First-principles data

[PET-MAD-S 1.6 (machine-learned potential)] WGeSi [Cmcm], neutral Ge-on-Si antisite, 36-atom cell, from the pure elements: E_form = 0.62 eV
[DFT (PBEsol)] Bi2Cs [#227], Pb dopant on a Bi site (Pb_Bi), 1 out of 16: substitution energy = 0.13 eV
[RPBE] RhTaTe3S, freestanding sheet (remark: doubtful: it includes the strain energy of another functional's geometry): ΔE_mix vs. isostructural 2D TaRhTe4 and 2D TaRhS4 = -33.87 meV/atom
[DFT (PBE)] WN [P63/mmc], neutral W vacancy (site 2 of 2), 32-atom cell: average DOS within approximately ±0.4 eV of the Fermi level = 0.319 states/eV per atom
[rev-vdW-DF2] hexagonal-diamond Ge [#194]: atomic volume = 24.2 Å^3/atom; vs measured: Ge (Fd-3m): volume = 22.63 Å³/atom (diffraction)
[HSE06@PBE] Ga2SeS [#164], freestanding sheet, N = 4 layers: E_vac − E_CBM = 3.56 eV
[DFT (PBE)] Ti, (001) slab, ~12 Å thick, outermost Ti replaced by Sb: mean nearest-neighbor separation = 2.902 angstrom, z_max − z_min of the atomic positions = 10.71 angstrom, shortest interatomic distance between a substituted site and the remainder of the film = 3.060 angstrom
[DFT (PBE)] AlScY2N4 [#139] (remark: doubtful: the cell and its end members may not have kept one structure): E_mix (ref. YScN2 and YAlN2, both P4/mmm) = 5.591 meV/atom
[DFT (PBE)] SiMoN2 [#156], Sn dopant on a Si site (Sn_Si), with 25% tin: average DOS within approximately ±0.4 eV of the Fermi level = 0.163 states/eV per atom
[DFT (r2SCAN)] Li2RbH3 [#164], Mg dopant on a Li site (Mg_Li), with 12.5% magnesium (remark: doubtful): total magnetic moment per cell = 0.208 μ_B, maximum local spin moment = 0.009 μ_B
[DFT (PBEsol)] InSc3N4 [Pmm2], Hg substituting for Sc (site 3 of 3), under +2% of biaxial strain in the (001) plane ({10-10} on the underlying hexagonal axes), 1 in 12 (remark: doubtful: it includes the strain energy of another functional's geometry): substitution energy = 6.92 eV
[MACE-MPA-0 (machine-learned potential)] Ga2Al3AsSb4 [R3m]: isotropic shear modulus μ (Hill approximation) = 26.01 GPa, Young's modulus (Voigt–Reuss–Hill average) = 67.11 GPa, elastic constant C11 = 93.99 GPa, elastic constant C12 = 35.93 GPa, elastic constant C13 = 29.46 GPa, elastic constant C33 = 102.0 GPa
[MS2] ZnMg5O6 [#65], neutral Mg vacancy (V_Mg) (site 3 of 3), 24-atom simulation cell: maximum local spin moment = 0.211 μ_B
[DFT (PBEsol)] rutile CrO2, (100) slab, thickness t = 8.8 Å: average DOS within approximately ±0.2 eV of the Fermi level = 0.372 states/eV per atom, DOS spin polarization near EF = 99.96 %
[HSEsol] Sb2SeTe2 [#160], freestanding sheet, N = 3 layers (remark: doubtful): E_vac − E_CBM = 5.36 eV
[DFT (PBEsol)] Hf4SeS7, freestanding sheet: calculated band-gap energy = 0.98 eV
[PBEsol+D3] tetragonal CaC2, (110) slab, thickness t = 16.2 Å: E_vac − E_CBM = 3.63 eV
[DFT (LDA)] TaSiC2 [P3m1]: average DOS within approximately ±0.4 eV of the Fermi level = 0.248 states/eV per atom
[PET-OMAD-S (machine-learned potential)] PbSr2Cs3Cl9 [#164]: ΔEf = -2.06 eV atom⁻¹
[DFT (PBEsol)] BiSbSeTe2, neutral Te on the Bi site (Te_Bi) in a sheet, 20-atom supercell, referenced to the pure elements: E_form = 1.20 eV
[PET-OMat-S (machine-learned potential)] CoCuSn2 [P-3m1], (10-10) surface, 3.4 Å film: surface energy per unit area = 0.96 J/m^2
[DFT (r2SCAN)] Si2GeSn [#187], Pb dopant on a Sn site (Pb_Sn), 1 out of 8: average DOS within approximately ±0.4 eV of the Fermi level = 0.102 states/eV per atom
[PBE+D3(BJ)] TaNbSe2Te2 [P-6m2], Ga substituting for Nb, 1 in 4: average DOS within approximately ±0.4 eV of the Fermi level = 0.726 states/eV per atom
[optB88-vdW] marcasite FeTe2 [Pnnm]: calculated band-gap energy = 0.15 eV; vs measured: band gap = 0.92 eV (marcasite, polycrystal, thermal gap, from data above 600 K)